formula & symmetry & case & measured & theory & remark & computed E$_g$ [eV] \\
\hline
(10$\bar{1}$0)-oriented zinc telluride surface & P6$_3$mc, hexagonal & 11.1 Å film & bulk ZnTe (F-43m): band gap = 2.2 eV (approximate) & HSE06@PBE & - & 2.17 \\
SnHgS$_2$ & R3m, rhombohedral & two-dimensional crystal, 1 layer & - & HSEsol & - & 0.20 \\
ferroelectric LiNbO3 & R3c & (11-20) surface, 10.4 Å film & bulk LiNbO3 (R3c): band gap = 4.09 eV (UV absorption edge) & GGA-PBE & - & 3.16 \\
HfSnS$_3$Se & Cm, monoclinic & two-dimensional crystal, 1 layer & - & PBE+D3(BJ) & doubtful: the gap is so narrow that the bands may be crossed or inverted & 0.14 \\